Compound & Symmetry & System & Method & Remark & Result & expt. \\
\hline
hafnium diselenide & - & 2D form, in-plane ε$_{xx}$ = ε$_{yy}$ = +0.5% & DFT (PBEsol) & - & calculated band gap 0.79 eV & - \\
Ba$_{2}$O$_{6}$TiZr & P4/mmm & - & MACE-MPA-0 (machine-learned potential) & without LO-TO splitting & highest zone-center phonon 709 cm-1 & - \\
CrFeTlZn & P4mm & - & PBE+rVV10L & not the ground state & formation energy 0.47 eV/atom & - \\
ordered In$_{0.25}$Ga$_{0.75}$S & P3m1 & lattice fixed to that of InGa$_{3}$Se$_{4}$ & r²SCAN+D3(BJ) & - & calculated band gap 1.08 eV & - \\
Ag2Ge2O3 & R-3m & at 3 GPa & DFT (PBEsol) & - & change in volume -3.158 % & - \\
BaO$_{6}$PbRu$_{2}$ & Imm2 & - & r2SCAN meta-GGA & - & magnetic moment 0.40 μB/atom & - \\
SC16 gallium(III) arsenide & Pa$\bar{3}$ & - & r²SCAN+rVV10 & - & bulk modulus 75 GPa & GaAs (F-43m): bulk modulus 75.4 GPa (single crystal, 298 K, from single-crystal elastic constants) \\
tungsten telluride & - & 2D form, in-plane ε$_{xx}$ = ε$_{yy}$ = -0.5% & HSEsol & doubtful: the step to a band edge, which was taken from another method's bands, may not hold here & calculated smallest direct gap 1.810 eV & - \\
WTiSSe3 & P3m1 & -4.5% biaxial strain in the (0001) plane & PBE+D3(BJ) & - & strain normal to the (0001) plane 2.361 % & - \\
ordered Si$_{0.5}$Ge$_{0.5}$ & R3m & +1% biaxial strain in (11$\bar{2}$0), no Poisson relaxation & Tersoff (force field) & - & energy relative to the unstrained cell 2.762 meV/atom; mean in-plane stress, positive in tension 2.035 GPa & - \\
hcp thallium metal & - & - & r2SCAN meta-GGA & - & volume 30.2 Å³/atom & volume 28.57 Å³/atom (297 K, diffraction) \\
B$_{2}$NP & R3m & - & MS2 & - & electron effective mass 0.40 m_e & - \\
K$_{2}$NbO$_{6}$Ta & P4/mmm & +1.2% uniaxial strain parallel to [001] & PET-OMat-S (machine-learned potential) & without LO-TO splitting & highest zone-center phonon 743 cm-1 & - \\
alpha-KHF2 & I4/mcm & +1.5% uniaxial strain along [110] & DFT (PBEsol) & - & lattice constant a 5.656 Å; lattice constant c 6.719 Å; density 2.414 g/cm³; mean distance to the nearest neighbour 1.546 Å; shortest distance from H to its first shell of neighbours 1.147 Å; longest distance from H to its first shell of neighbours 1.149 Å & unstrained KHF2 (I4/mcm): a = 5.668, c = 6.801 Å (X-ray diffraction); unstrained KHF2 (tetragonal, I4/mcm): density 2.37 g/cm³ (298 K) \\
MnPt6Si & P4/mmm & - & MACE-MPA-0 (machine-learned potential) & not the ground state & highest zone-centre vibration of the computed cell 221.0 cm⁻¹ & - \\
BiGaGeSe$_{4}$ & - & 2D form, lattice fixed to that of GeBiSbSe$_{4}$ & r2SCAN meta-GGA & - & electron affinity 5.15 eV & - \\
Co$_{2}$Cs$_{2}$O$_{7}$Zn$_{4}$ & P4$_{2}$/mnm & - & PBE+U & - & calculated gap between filled and empty bands at the mesh's k-points, which can be wider than the band gap (0 if under 0.1 eV) 0.94 eV & - \\
RuCo3Si8 & R-3m & at 6 GPa & r2SCAN meta-GGA & - & density of states within about 0.4 eV of the Fermi level 0.308 states/eV per atom & - \\
fluorite-type cobalt disilicide & - & [111] axis strained by +2.4%, remaining dimensions unchanged & GFN1-xTB (tight binding) & - & energy relative to the unstrained cell 5.748 meV/atom; uniaxial stress, positive in tension 5.225 GPa & - \\
niobium diselenide & - & 2D form & AM05 & - & work function 5.61 eV & - \\
cadmium telluride & P6$_{4}$22 & - & optB88-vdW & doubtful: the cell's symmetry or starting geometry may have kept it from a lower structure & bulk modulus 39 GPa & CdTe (F-43m): bulk modulus 42.4 GPa \\
ReRu$_{3}$ & P6$_{3}$/mmc & +1.5% isotropic strain within the (10$\bar{1}$0) plane & DFT (PBE) & - & density of states within about 0.2 eV of the Fermi level 0.713 states/eV per atom & - \\
AgAu$_{7}$ & Pmmm & - & r2SCAN meta-GGA & - & volume 17.5 Å³/atom & - \\
orthorhombic tridymite (SiO2) & C2221 & -0.5% uniaxial strain along [100] & DFT (PBEsol) & - & electron effective mass 0.55 m_e & SiO2 (amorphous): electron mass 0.5 m_e (film, tunnelling effective mass, thermally grown thin oxide, Fowler-Nordheim tunnelling) \\
VHfTaC3 & P-3m1 & - & DFT (PBE) & - & formation energy -0.67 eV/atom & - \\
Cd$_{2}$F$_{6}$Hg & C2/c & - & DFT-LDA & - & highest zone-centre vibration of the computed cell 402.2 cm⁻¹; energy relative to the Immm order 0.088 meV/atom & - \\
O$_{6}$PbSrTi$_{2}$ & P4/mmm & -0.5% isotropic strain within the (001) plane & DFT (PBE) & - & calculated band gap 1.90 eV & Pb0.5Sr0.5TiO3 (alloy): optical gap 3.55 eV (film) \\
BInN$_{2}$ & P$\bar{6}$m2 & - & DFT-LDA & - & volume 14.1 Å³/atom & - \\
body-centered cubic molybdenum & - & - & DFT (PBEsol) & - & volume 15.3 Å³/atom & volume 15.58 Å³/atom (diffraction) \\
Ca$_{2}$HP & P3m1 & - & DFT (PBEsol) & - & electron effective mass 1.14 m_e & - \\
In$_{2}$O$_{8}$PV & Amm2 & - & HSEsol & - & calculated smallest direct gap 4.678 eV & - \\
Sn4Si3C & P3m1 & - & r2SCAN meta-GGA & - & formation energy 0.65 eV/atom & - \\